{"compound": "MgO (magnesium oxide)", "space_group": "#225", "system": "(001) plane strained biaxially by -1%", "method": "DFT-PBEsol", "Voigt–Reuss–Hill shear modulus [GPa]": 130.0, "Young's modulus E in the Hill approximation [GPa]": 309.4, "E(ε) − E(0) [meV atom⁻¹]": 2.004, "half-trace of the in-plane stress tensor (compression negative) [GPa]": -3.474, "ν_VRH": 0.190, "experiment": "unstrained MgO (Fm-3m): shear modulus = 130.2 GPa (experimental value quoted from Sinogeikin and Bass), Poisson's ratio = 0.18 (298 K); unstrained MgO (cubic, Fm-3m): Young's modulus = 320 GPa"}